Simulation summary

1. ordered Ge$_{0.375}$Si$_{0.625}$ (Pm, no. 6): PBE a-axis lattice constant 6.808 Å, unit cell dimension b 3.939 Å, unit-cell edge length c 6.811 Å, D$_{calc}$ 3.454 g/cm³, ⟨d$_{NN}$⟩ 2.384 Å, ∠(a, c) of the conventional cell 109.4 °
2. LiBeAs (P4/nmm, no. 129), ε$_{biax}$ = +2.25% in the (110) plane: PBE+D3 atomic volume 14.2 Å³ per atom; vs measured: unstrained LiBeAs (P4/nmm): volume 14.57 Å³/atom (diffraction)
3. ordered Ge$_{0.25}$Si$_{0.75}$O$_2$ (C2/m, no. 12): SevenNet-0 (machine-learned potential) min. optical phonon freq. at Γ (imag. as negative) 227.4 cm^-1
4. Si2GeC (P63mc), +3% biaxial strain in the (0001) plane: GFN1-xTB (tight binding) atomic volume 17.4 Å³ per atom
5. Pt$_3$Zn$_3$SnSb (Pmm2, no. 25): LDA density of electronic states g(E) within roughly 0.2 eV on either side of the Fermi level 0.296 states/eV per atom
6. PdPtGe$_2$ (Pmn2$_1$, no. 31), constrained to the PdNiGe$_2$ lattice: PBEsol ⟨d$_{NN}$⟩ 2.440 Å, mean distance between the platinum site and the 10 closest atoms 2.643 Å
7. ZnSiO$_3$ (Cm, no. 8): SevenNet-l3i5 (machine-learned potential) formation energy per atom -1.96 eV per atom; vs measured: ZnSiO3 (phase not stated): formation enthalpy -1260 kJ/mol (298 K)
8. Sb$_2$S$_3$, nanosheet, +1.6% in-plane biaxial strain: revPBE+D3(BJ) (remark: doubtful) orientationally averaged effective hole mass (harmonic average) 0.908 mₑ
9. tetragonal rutile SnO$_2$, biaxially strained by +2% in the (001) plane, cell otherwise fixed: PBE+D3(BJ) strain energy 10.79 meV atom⁻¹, average of the two in-plane principal stresses (tension taken as positive) 6.700 GPa
10. Ti$_2$NbCN$_2$ (P$\bar{3}$m1, no. 164): PBEsol atomic volume 9.9 Å³ per atom
11. YRu$_3$Al$_2$ (P6/mmm, no. 191): revPBE density of electronic states g(E) within roughly 0.2 eV on either side of the Fermi level 1.182 states/eV per atom
12. TiMo$_3$Ge$_8$ (Pm, no. 6): PBEsol atomic volume 15.7 Å³ per atom
13. Sr$_2$AlNbO$_6$ (P4/mmm, no. 123): PBE calculated minimum direct energy gap 1.147 eV
14. InAlO$_3$ (P6$_3$/mmc, no. 194): LDA calculated electronic band gap 2.26 eV
15. ZrMoSi$_4$ (P2, no. 3), under uniaxial strain of -0.8% in the [001] direction: PBE calculated electronic band gap 0.00 eV
16. ordered Ga$_{0.5}$Al$_{0.5}$Sb (Cm, no. 8): rSCAN calculated electronic band gap 0.00 eV